DFT results

* iron oxide FeO (P4₂/mmc): DFT-HSE06 E_form -1.50 eV per atom [measured: FeO (Fm-3m): formation enthalpy = -272 kJ/mol, or -1.41 eV/atom (powder, tabulated thermochemical value)]
* ruthenium silver phosphide Ru₂AgP₃ (Pm): r²SCAN+rVV10 E_form -0.48 eV per atom
* indium aluminum tin oxide InAlSnO₅ (P2/m): r²SCAN+rVV10 E_form -2.35 eV per atom
* lanthanum indium gallium oxide LaInGa₂O₆ (Pbcn): DFT-r2SCAN E_form -2.45 eV per atom
* lead titanium oxide PbTiO₄ (P2/c): r²SCAN+rVV10 E_form -2.20 eV per atom
* NaLi₄Sc₆Cr₃O₆(CO₃)₁₀ (P-1): DFT-r2SCAN E_form -2.32 eV per atom
* lithium scandium tungsten silicide Li₃Sc₅W₁₂Si₁₆ (P1): DFT-PBEsol E_form -0.49 eV per atom
* vanadium carbide V₄C (I4₁/amd): DFT-r2SCAN E_form -0.25 eV per atom
* Sr₅Ga₃TiTa₃O₁₈ (P3): DFT-r2SCAN E_form -2.99 eV per atom
* barium palladium molybdenum telluride Ba₂PdMoTe₄ (P1), spin polarisation off: DFT-r2SCAN E_form -1.15 eV per atom
* chromium nickel silicide CrNiSi (Pnma): DFT-PBEsol E_form -0.41 eV per atom
* BaAg₄ intermetallic (I4/mmm): DFT-r2SCAN E_form -0.15 eV per atom
* Sr2ZnCoO4 (P21/m): r²SCAN+U E_form -2.27 eV per atom
* strontium tin oxide Sr₃SnO₄ (Cmc2₁): DFT-r2SCAN E_form -2.59 eV per atom
* indium zirconium tantalum nitride InZrTaN₄ (Imma): DFT-r2SCAN E_form -1.10 eV per atom
* Nb₅Fe₂Al₁₃ intermetallic (I4/m): DFT-PBEsol E_form -0.30 eV per atom
* bismuth cobalt tin oxide Bi₂CoSnO₆ (C2/c): r²SCAN+U+rVV10 E_form -1.51 eV per atom
* aluminum tin silicide Al₂SnSi₂ (Amm2): DFT-r2SCAN E_form 0.07 eV per atom
* barium copper gallium phosphide BaCuGaP₂ (P2₁/c): DFT-r2SCAN E_form -0.75 eV per atom
* SrW5Si3 (Cmmm): DFT-r2SCAN E_form 0.02 eV per atom
* FeNi₂Ge₂As (Pnma): DFT-PBEsol E_form -0.32 eV per atom
* tungsten iron germanide W₄Fe₂Ge (Cmmm): DFT-r2SCAN E_form 0.08 eV per atom
* RuIrO₃(TeO₃) (P2₁): r²SCAN+rVV10 E_form -0.99 eV per atom
* MoRh₈ intermetallic (C2/m): DFT-r2SCAN E_form -0.12 eV per atom